Calculated properties

| compound | symmetry | case | theory | remark | result | experiment |
|---|---|---|---|---|---|---|
| Na2Li2SnO4 | C2/m | -1.5% uniaxial strain along [100] | SevenNet-0 (machine-learned potential) | - | energy difference ΔE with respect to the unstrained lattice 0.955 meV per atom; uniaxial stress σ (positive in tension) -1.617 GPa | - |
| BeS | #164 | -1% biaxial strain parallel to (0001) | N12 | - | calculated smallest valence-to-conduction band gap at the same k-point 5.022 eV | - |
| Ga2Cu4ZrSc | #187 | - | DFT-LDA | - | density of electronic states g(E) within roughly 0.2 eV on either side of the Fermi level 0.453 states/eV per atom | - |
| V4C2PS | #187 | - | r2SCAN+SOC | - | density of electronic states g(E) within roughly 0.2 eV on either side of the Fermi level 0.544 states/eV per atom | - |
| BiAuBa2 | #225 | - | GAM | - | mean atomic volume 39.9 Å³ per atom | - |
| Au2Ga2S3Se | C2 | - | HISS | - | average electron effective mass 0.19 m0 | - |
| IrTaGe | #216 | - | AM05 | - | E_form -0.57 eV/atom | - |
| SnCdPbMgTe4 | #10 | - | r2SCAN meta-GGA | without LO-TO splitting | ω_max(Γ) 172 cm⁻¹ | - |
| InGa3PBi3 | Pmm2 | on the lattice of InGa3PSb3 | PET-OMat-S (machine-learned potential) | without LO-TO splitting | ω_max(Γ) 282 cm⁻¹ | - |
| Mg5PdSn | P4/mmm | - | GGA-PBEsol | - | wavenumber of the lowest-lying optical phonon at the Brillouin zone centre (negative if imaginary) 97.60 cm⁻¹ | - |
| Al3CuNi2 | #65 | under an applied pressure of 20 GPa | r2SCAN meta-GGA | - | density of electronic states g(E) within roughly 0.2 eV on either side of the Fermi level 0.234 states/eV per atom | - |
| KBaLaWO6 | F-43m | - | GGA-PBEsol | - | mean atomic volume 15.7 Å³ per atom | - |
| InSc6N7 | #148 | - | evGW0@r2SCAN | - | calculated band-gap energy 1.73 eV | - |
| Heusler GaNi2Ti | #225 | - | GGA-PBEsol | - | theoretical density 7.963 g/cm^3; mean nearest-neighbour (NN) spacing 2.515 Å; lattice parameter a 5.809 Å; average Ti-site bond length (8 nearest neighbors) 2.515 Å | a = 5.88 Å (diffraction) |
| BiAlCu2O6 | #146 | - | MACE-MPA-0 (machine-learned potential) | doubtful: the cell is unstable against strain in DFT | single-crystal elastic constant C11 237.1 GPa; single-crystal elastic constant C12 149.3 GPa; single-crystal elastic constant C13 92.76 GPa; single-crystal elastic constant C33 184.8 GPa; single-crystal elastic constant C44 9.03 GPa | - |
| Zn2Au8ScHf | #2 | under an applied pressure of 3 GPa | r2SCAN meta-GGA | - | wavenumber of the lowest-lying optical phonon at the Brillouin zone centre (negative if imaginary) 42.02 cm⁻¹ | - |